{"compound": "CsBa₂PCl₂", "space_group": "P6₃/mmc", "method": "r2SCAN+rVV10", "modulus of rigidity [GPa]": 14, "modulus of elasticity [GPa]": 35}
{"compound": "KPd₄Se₂Cl₄", "space_group": "P-42m", "method": "r²SCAN", "heat of formation [eV/atom]": -0.83}
{"compound": "Mg₃ZnTe₄", "space_group": "P-43m", "system": "neutral missing zinc atom (v_Zn), in the zinc-rich limit", "method": "r2SCAN+rVV10", "E_form [eV]": 3.35}
{"compound": "Ti₁₉GeS₃₆", "space_group": "P-3m1", "method": "r²SCAN", "theoretical density [g/cm^3]": 3.19, "ΔE vs. competing phases [meV per atom]": 8, "crystal binding energy relative to isolated atoms [eV/atom]": 5.05, "N(EF) [per eV per atom]": 0.45}
{"compound": "TlHgInTe₄", "space_group": "I-4", "method": "r2SCAN+rVV10", "modulus of rigidity [GPa]": 14, "modulus of elasticity [GPa]": 36}
{"compound": "Sr₂CoAlO₆", "space_group": "Fm-3m", "method": "r²SCAN", "heat of formation [eV/atom]": -2.42}
{"compound": "Na2WO4", "space_group": "Fd-3m", "experimental value": "volume 13.59 Å³/atom (298 K, diffraction)", "method": "HSE", "volume per atom [Å^3/atom]": 13.7}
{"compound": "Ba₅SrMg₂Si₄O₁₆ (0001) surface", "space_group": "P3m1", "system": "alternate slab termination", "method": "r²SCAN", "remark": "may be polar", "specific surface energy [J/m^2]": 1.90}
{"compound": "Pt₅AlSi", "space_group": "P4/mmm", "method": "GGA-PBEsol", "theoretical density [g/cm^3]": 16.41, "N(EF) [per eV per atom]": 0.45}
{"compound": "RbSeS", "space_group": "P-1", "method": "r2SCAN+rVV10", "calculated electronic band gap [eV]": 1.63}
{"compound": "Heusler Co₂FeGa", "experimental value": "volume 11.80 Å³/atom (diffraction)", "method": "r²SCAN", "volume per atom [Å^3/atom]": 11.4}
{"compound": "BaNdGaO₄", "space_group": "P2₁2₁2₁", "method": "r2SCAN+U", "remark": "4f levels left out", "calculated electronic band gap [eV]": 4.52}
{"compound": "RbIn₈As₇Te₂", "space_group": "P-4m2", "method": "r²SCAN", "calculated electronic band gap [eV]": 0.15}
{"compound": "LiAg₄Cd₇In₄Se₁₅I", "space_group": "P1", "method": "HSEsol", "net magnetization [μB per atom]": 0.00}
{"compound": "PtAsP", "space_group": "P213", "system": "light: sun, lifetime: 1, gap: HSE06, bands: semilocal", "method": "AMSET (on r2SCAN's bands)", "electron mobility μn in the solar cell [cm²/(V s)]": 1934.1, "hole mobility (μh) of the cell's absorber [cm²/(V s)]": 1484.0}
{"compound": "HfZr2P", "space_group": "P42/n", "system": "(201) surface", "method": "r²SCAN", "specific surface energy [J/m^2]": 2.00}
{"compound": "KNa₁₁BiNb₃O₁₆", "space_group": "Cm", "method": "HSE", "calculated electronic band gap [eV]": 3.97}
{"compound": "Ir4SiTe7", "space_group": "R3", "method": "r²SCAN", "theoretical density [g/cm^3]": 10.69, "ΔE vs. competing phases [meV per atom]": 84, "crystal binding energy relative to isolated atoms [eV/atom]": 4.40, "N(EF) [per eV per atom]": 0.55}
{"compound": "CsMg2Cu3P2", "space_group": "R-3m", "method": "GGA-PBEsol", "net magnetization [μB per atom]": 0.00}
{"compound": "Cu2MgGeO4", "space_group": "C2/m", "method": "r²SCAN", "net magnetization [μB per atom]": 0.00}
{"compound": "Bi₂O₂S (bismuth oxysulfide)", "space_group": "Pnnm", "method": "r2SCAN+rVV10", "calculated electronic band gap [eV]": 1.17}
{"compound": "CsRbSc₄Hf₄N₁₀", "space_group": "P2/m", "method": "r²SCAN", "remark": "with most of the surface rearranged", "area-weighted mean surface energy from the Wulff construction [J/m^2]": 0.56, "fractional area of the dominant set of symmetry-equivalent faces on the Wulff polyhedron [%]": 70, "Wulff shape flatness": 4.48, "degree of elongation of the equilibrium particle shape": 1.2, "sphericity of the equilibrium crystal shape": 0.59, "formation energy ΔEf for a 5 nm crystallite [eV/atom]": -1.681}
{"compound": "Sr₂NF (strontium nitride fluoride)", "space_group": "R-3m", "method": "r2SCAN+rVV10", "heat of formation [eV/atom]": -2.13}
{"compound": "Sr₃(BO₃)As", "space_group": "P6₃/mmc", "method": "r²SCAN", "volume per atom [Å^3/atom]": 19.6}